Formula	Space group	Functional	Average volume per atom [Å³/atom]	expt.
TiRh2Al5	P2/m	HSE06	15	-
AlB2-type chromium diboride	-	AM05	7	volume = 7.82 Å³/atom (diffraction)